Computed values

| Crystal | Space group | Case | Method | Remark | Result | experiment |
|---|---|---|---|---|---|---|
| ordered TiRh2Si0.5Ge0.5 | Cmmm | (001)-plane biaxial strain: +1.5% | PET-OMat-S (machine-learned potential) | - | E_strained − E_unstrained 7.989 meV per atom; mean in-plane stress σ_∥ (positive = tensile) 5.885 GPa | - |
| Nb3Rh | Fm-3m | - | GGA-PBEsol | without LO-TO splitting | maximum zone-center phonon frequency (no LO-TO splitting) 229 cm⁻¹ | - |
| C2Br4S2 | P2_1/c | - | HSE06+D3(BJ) | - | volume per atom 25 Å^3/atom | - |
| GeO2 | I-4 | - | MACE-MPA-0 (machine-learned potential) | - | volume per atom 18 Å^3/atom | GeO2 (P42/mnm): volume = 9.26 Å³/atom (diffraction) |
| ZrNa2Rb2S3Se | P1 | - | GGA-PBEsol | doubtful | direction-averaged hole mass m_h (harmonic mean) 3.028 m₀ | - |
| AuTa4 | Fmmm | - | r²SCAN | - | a-axis length 3.443 Å; cell length b 4.564 Å; c-axis lattice parameter 22.69 Å; D_calc 17.15 g/cm3; mean distance to the closest neighbouring atom 2.831 Å; average distance from Ta to its 14 nearest neighbors 3.042 Å | - |
| ordered In0.6Al0.4P0.4Sb0.6 | R3m | (0001)-plane biaxial strain: -3% | HSE06 | - | calculated E_g^dir 0.282 eV | - |
| SnTe3 | P4/mmm | - | SevenNet-0 (machine-learned potential) | - | lowest q = 0 optical phonon frequency ν_opt (minus sign if imaginary) -31.12 cm⁻¹ | - |
| Cu2AgLi2 | I4/mmm | - | r²SCAN | - | D_calc 6.169 g/cm3; mean distance to the closest neighbouring atom 2.548 Å; average distance from Ag to its 12 nearest neighbors 2.802 Å; average distance from Li to its 12 nearest neighbors 2.730 Å | - |
| BiIn2LaTe3S | Pm | - | r²SCAN | - | ΔE_f -0.8 eV atom⁻¹ | - |
| Zn2Hg4SeTe5 | Cm | - | HISS | - | direction-averaged hole mass m_h (harmonic mean) 0.139 m₀ | - |
| InPtRh2 | I4/mmm | - | LDA | - | volume per atom 15 Å^3/atom | - |